DFT results

PBEsol+D3 run on monoclinic InGa2Al3P6 [Cm] (remark: doubtful: it includes the strain energy of another functional's geometry) finished: formation enthalpy = -0.44 eV atom⁻¹
r2SCAN+D4 run on MgS [P63mc], +3% biaxial strain in the (0001) plane finished: electron effective mass m* = 0.27 m_e
RPBE run on orthorhombic Ta2WGe6 [C222], at the lattice parameters of V2WGe6 finished: density of states within about 0.2 eV of the Fermi energy = 0.298 states/eV per atom
DFT-LDA run on rhombohedral Pb2Si3C3Sn2 [R3m], P = 16 GPa finished: dilatation ΔV/V = -12.94 %
rSCAN run on trigonal Se [P3121] finished: lowest optical phonon frequency at Γ (imaginary shown as negative) = 95.10 1/cm
HSE06@PBE run on K2Zn3P2Br2 [Ima2] finished: theoretical VBM–CBM gap = 2.95 eV
WC run on rhombohedral ordered Cd0.4Zn0.6S [R3m], (11-20) in-plane biaxial strain of -3%, no out-of-plane cell relaxation finished: hole effective mass mh* harmonically averaged over directions = 0.463 m_e, energy difference ΔE with respect to the unstrained lattice = 21.79 meV per atom, mean in-plane stress σ∥ (positive = tensile) = -5.831 GPa
MACE-MPA-0 (machine-learned potential) run on tetragonal Cu2MnPbS4 [I-42m] finished: elastic modulus C44 = 9.61 GPa, ν (Hill average) = 0.424, vL (polycrystal) = 3.629 km s⁻¹, polycrystalline transverse sound velocity = 1.315 km s⁻¹, θD^el = 161.3 K
PBE0@PBE run on Ag2ZnSiSe4 [I-4], -1% uniaxial strain along [100] finished: theoretical VBM–CBM gap = 2.43 eV
SCAN run on orthorhombic PtNiGe2 [Pmc21] finished: density of states within about 0.2 eV of the Fermi energy = 0.268 states/eV per atom
DFT (PBE) run on hexagonal NiSe [P63/mmc] finished: density of states within about 0.2 eV of the Fermi energy = 0.601 states/eV per atom
DFT (PBEsol) run on hexagonal InGaGe [P63/mmc] finished: D_calc = 6.459 g cm⁻³, average distance from each atom to its closest neighbor = 2.762 Å, lattice parameter a = 4.389 Å, c = 7.926 Å, mean Ga-site bond distance (CN = 3) = 2.534 Å
rev-vdW-DF2 run on monoclinic SnWS4 [P2/m], P = 4 GPa finished: lattice parameter a = 5.264 Å, length of lattice vector b = 3.395 Å, c = 6.505 Å, D_calc = 6.163 g cm⁻³, average distance from each atom to its closest neighbor = 2.431 Å, mean S-site bond distance (CN = 3) = 2.515 Å
DFT (PBEsol) run on ordered Bi2Se0.5Te2.5, isolated sheet, uniaxial strain εyy = +2.4%, y in-plane and ⊥ shortest lattice vector finished: energy difference ΔE with respect to the unstrained lattice = 3.011 meV per atom, uniaxial membrane stress (negative in compression) = 1.276 N/m
GFN1-xTB (tight binding) run on CoNi3Si8 [Pmmm], +3.6% uniaxial strain along [001], other dimensions held finished: energy difference ΔE with respect to the unstrained lattice = 7.871 meV per atom, axial stress under uniaxial loading (tensile positive) = 4.572 GPa
DFT-LDA run on hexagonal InSe [P63/mmc] finished: DOS at EF = 0.296 states/eV per atom, mean Fermi speed = 8.156 10⁵ m/s
r2SCAN meta-GGA run on tetragonal ScInP2 [P4/mmm] finished: formation enthalpy = -0.82 eV atom⁻¹
r2SCAN meta-GGA run on monoclinic Co6HfZr2Si6 [C2/m], biaxial ε∥ = -0.8%, (001) plane finished: cell volume per atom = 13.1 Å^3/atom
PBE+D3(BJ) run on hexagonal MoReS2Se2 [P-6m2], uniaxially strained by +0.5% along [1-100] finished: strain averaged over the two transverse directions = -0.113 %
rSCAN run on tetragonal PtHgPb4 [I422] finished: density of states within about 0.2 eV of the Fermi energy = 0.381 states/eV per atom
RPBE run on cubic TiSiO4 [F-43m] (remark: doubtful) finished: electron effective mass m* = 3.76 m_e
AM05 run on orthorhombic BaCO3 [Pnma] finished: theoretical lowest direct band-gap energy E_dir = 4.428 eV
SevenNet-0 (machine-learned potential) run on monoclinic Sn4GePb7 [Cm] (remark: without LO-TO splitting) finished: highest optical phonon frequency at Γ = 156 1/cm
DFT (PBE) run on thortveitite-type Mg2As2O7, biaxial ε∥ = +1.5%, (010) plane finished: cell volume per atom = 12.5 Å^3/atom; vs measured: unstrained Mg2As2O7 (C2/m): volume 11.77 Å³/atom (diffraction)
DFT-LDA run on PI3, isolated sheet finished: electron effective mass m* = 0.45 m_e
r2SCAN+rVV10 run on trigonal W3SnS5Se3 [P3m1], uniaxially strained by -4.5% along [11-20] finished: density of states within about 0.4 eV of the Fermi energy = 0.167 states/eV per atom
DFT (PBE) run on orthorhombic Co2ZrSnH6 [Amm2], opposite spins on successive (100) layers finished: cell volume per atom = 8.8 Å^3/atom
LAK run on tetragonal MgLa2GeO6 [P4/mmm] (remark: doubtful) finished: hole effective mass mh* harmonically averaged over directions = 1.327 m_e
GFN1-xTB (tight binding) run on 4H-SiC, (0001) in-plane biaxial strain of -3.6%, no out-of-plane cell relaxation finished: theoretical lowest direct band-gap energy E_dir = 3.032 eV; vs measured: unstrained SiC (cubic, F-43m): smallest direct gap 6.0 eV (300 K)
PBE+D3(BJ) run on WMo2ReS8 [Pmm2] finished: lattice parameter a = 3.137 Å, length of lattice vector b = 12.07 Å, c = 5.456 Å, D_calc = 6.580 g cm⁻³, average distance from each atom to its closest neighbor = 2.394 Å, shortest bond length from S to its first coordination sphere = 2.371 Å
PBE+D3(BJ) run on monoclinic HfPtS2Se2 [Pm], +3% shear deformation between [010] and [100] finished: average distance from each atom to its closest neighbor = 2.477 Å, shortest bond length from S to its first coordination sphere = 2.412 Å, longest S–neighbour distance in the first coordination sphere = 2.580 Å
DFT-LDA run on orthorhombic YScAlN3 [Imm2], uniaxially strained by +3.6% along [001] finished: energy difference ΔE with respect to the unstrained lattice = 16.00 meV per atom, axial stress under uniaxial loading (tensile positive) = 12.47 GPa